Benchmark for alluaudite Na2Fe3(PO4)3

Volume
- calculated, r²SCAN+U: 10.98 Å³/atom
- lab: 11.13 Å³/atom (diffraction)